- KFeMo2O8 (P-3m1): r2SCAN+U theoretical energy gap 2.9 eV
- CdInGaO4 (Cmcm): r2SCAN meta-GGA compression modulus 155 GPa
- NiPtF6 (R-3): r2SCAN+rVV10 compression modulus 60 GPa
- LiSnCl3 (R-3): HSE06 hybrid DFT theoretical smallest direct band-gap energy Eg,dir 3.99 eV, theoretical fundamental gap including spin–orbit effects 3.94 eV
- CsNdS2 (R-3m): r2SCAN+rVV10 (remark: 4f moments left out) net magnetization 0.0 μ_B/atom
- Tb4AgGa12 (Im-3m): r2SCAN meta-GGA formation energy -0.6 eV atom⁻¹
- LaCu2Sn2 (P4/nmm): r2SCAN meta-GGA ρ_calc 7.79 g/cm³, signed distance to the hull of all other phases (positive above) -22 meV/atom, cohesive energy Ec 4.15 eV atom⁻¹, D(EF) 0.36 per eV per atom
- Mn(BF4)F (C2/c): r2SCAN+U compression modulus 25 GPa
- LaNb2O6 (P-1): r2SCAN meta-GGA formation energy -3.2 eV atom⁻¹
- orthorhombic HoAlO3: HSE06 hybrid DFT (remark: 4f levels left out) theoretical energy gap 7.6 eV
- Ba2CdSe3 (Pnma): DFT (PBEsol) theoretical energy gap 1.6 eV
- CuTaO3 (R-3c): HSE06 hybrid DFT minimum direct CB1–CB2 splitting near the CBM (HSE06, up to 5 eV) 0.03 eV
- chalcopyrite AgAlS2 (I-42d): HSE06 hybrid DFT cell volume per atom 21 A^3/atom [expt.: volume = 20.80 Å³/atom (diffraction)]
- NiAs-type BaO: r2SCAN meta-GGA ρ_calc 6.19 g/cm³, signed distance to the hull of all other phases (positive above) 15 meV/atom, cohesive energy Ec 5.17 eV atom⁻¹ [expt.: BaO (Fm-3m): cohesive energy = 5.15 eV per atom (from formation heats); BaO (cubic, Fm-3m): density = 5.992 g/cm³ (single crystal, 298 K)]
- ordered Bi2Te2.5S0.5 (R-3m): HSE06+D3 theoretical smallest direct band-gap energy Eg,dir 0.48 eV, theoretical fundamental gap including spin–orbit effects 0.23 eV, ρ_calc 8.10 g/cm³, signed distance to the hull of all other phases (positive above) 1 meV/atom
- Cu2GeTeSe2 (Imm2), neutral Se vacancy defect (Vac_Se): r2SCAN meta-GGA total magnetic moment difference (cell with one vacancy minus perfect cell) 0.00 μB
- CdPtF6 (R-3): r2SCAN meta-GGA cell volume per atom 14 A^3/atom [expt.: volume = 13.82 Å³/atom (diffraction)]
- Mg5Pt3 (P63/mcm): r2SCAN meta-GGA specific surface energy of the easiest face in its most favourable termination 0.80 J/m²
- YSc2S4 (Cmcm): r2SCAN meta-GGA net magnetization 0.0 μ_B/atom
- Ti3SiC2 (P63/mmc): r2SCAN meta-GGA ρ_calc 4.51 g/cm³, signed distance to the hull of all other phases (positive above) -10 meV/atom, cohesive energy Ec 6.58 eV atom⁻¹, D(EF) 0.36 per eV per atom [expt.: density = 4.53 g/cm³ (theoretical (full) density)]
- C40 NbGe2(22-43) surface: r2SCAN meta-GGA workfunction 4.4 eV
- LaAg(CO3)2 (Pmc21): r2SCAN+rVV10 compression modulus 84 GPa
- CuMg2Nb2O8 (C2/c): r2SCAN meta-GGA ρ_calc 4.95 g/cm³, signed distance to the hull of all other phases (positive above) 68 meV/atom, cohesive energy Ec 5.89 eV atom⁻¹
- CdPSe2S (C2/m): the study of doping limits (r2SCAN+rVV10, against HSE06's band edges) n-type Fermi-level pinning position below the conduction band edge 0.72 eV, p-type doping limit above the VBM -0.06 eV